LDA predicts that cubic Co2CuSn (Fm-3m, no. 225) has a density of states within about 0.2 eV of the Fermi level of 0.785 states/eV per atom and a mean Fermi velocity of 2.650 10⁵ m/s.
mBEEF predicts that Mn4GaGe3 (R3) has a density of states within about 0.2 eV of the Fermi level of 0.618 states/eV per atom, a spin polarisation near the Fermi level of -40.00 % and a largest spin moment on one atom of 2.925 μB.
LDA gives L10 CoPt (P4/mmm, no. 123) (-1.5% biaxial strain parallel to (001)) a density of states within about 0.2 eV of the Fermi level of 1.140 states/eV per atom, a mean Fermi velocity of 3.934 10⁵ m/s, a spin polarisation near the Fermi level of -43.39 %, a largest spin moment on one atom of 1.659 μB and a mean in-plane stress, positive in tension of -7.540 GPa. When CoPt (P4/mmm) is measured, the ordered moment is 1.7 μB (for Co, on a powder).
PBEsol predicts that orthorhombic In2GaP3 (Immm, no. 71) has a density of states within about 0.2 eV of the Fermi level of 0.535 states/eV per atom.
PBEsol predicts that CrB-type tantalum monoboride has a density of states within about 0.2 eV of the Fermi level of 0.208 states/eV per atom and a mean Fermi velocity of 6.685 10⁵ m/s.
PBEsol gives TiFe4In (F-43m) (+1.6% biaxial strain in the (111) plane) (remark: doubtful) a density of states within about 0.2 eV of the Fermi level of 0.693 states/eV per atom, a spin polarisation near the Fermi level of 7.22 %, a largest spin moment on one atom of 1.777 μB, a magnetocrystalline anisotropy (positive for an easy axis) of 0.001 meV/atom, a magnetocrystalline anisotropy per volume (positive for an easy axis) of 0.010 MJ/m³ and an orbital moment of the most magnetic element of 0.045 μB.
r²SCAN predicts that hexagonal Nb2SiC (P6_3/mmc, no. 194) (+1% biaxial strain parallel to (0001)) has a density of states within about 0.2 eV of the Fermi level of 0.321 states/eV per atom, an energy relative to the unstrained cell of 2.296 meV/atom and a mean in-plane stress, positive in tension of 2.567 GPa.
TM predicts that hexagonal ordered Ta0.5Nb0.5Ir3 (P-6m2, no. 187) has a density of states within about 0.2 eV of the Fermi level of 0.333 states/eV per atom.
r2SCAN+rVV10 predicts that hexagonal Co3Ru (P-6m2, no. 187) has a density of states within about 0.2 eV of the Fermi level of 0.976 states/eV per atom, a mean Fermi velocity of 3.182 10⁵ m/s, a spin polarisation near the Fermi level of -28.00 % and a largest spin moment on one atom of 1.880 μB.
r²SCAN gives monoclinic AuNiS2 (C2/c, no. 15) a density of states within about 0.2 eV of the Fermi level of 0.469 states/eV per atom.
r²SCAN predicts that monoclinic HfZrSiGe (P2_1/m, no. 11) has a density of states within about 0.2 eV of the Fermi level of 0.286 states/eV per atom.
v2-sregTM gives orthorhombic HfWB2 (Amm2, no. 38) a density of states within about 0.2 eV of the Fermi level of 0.170 states/eV per atom.
r2SCAN+SOC predicts that tetragonal Zr5Ir4Co (P4/mmm, no. 123) has a density of states within about 0.2 eV of the Fermi level of 0.722 states/eV per atom, a largest spin moment on one atom of 1.464 μB and a largest orbital moment on one atom, in size of 0.054 μB.
HSE06 predicts that orthorhombic Cr3B4 (Immm, no. 71) has a density of states within about 0.2 eV of the Fermi level of 0.363 states/eV per atom.
LDA (VWN) predicts that monoclinic HfPtTe4 (P2/m, no. 10) has a density of states within about 0.2 eV of the Fermi level of 0.425 states/eV per atom.
AM05 predicts that cubic Nb6GaSn (Pm-3, no. 200) (with the lattice vectors of Nb6GaGe) has a density of states within about 0.2 eV of the Fermi level of 1.449 states/eV per atom.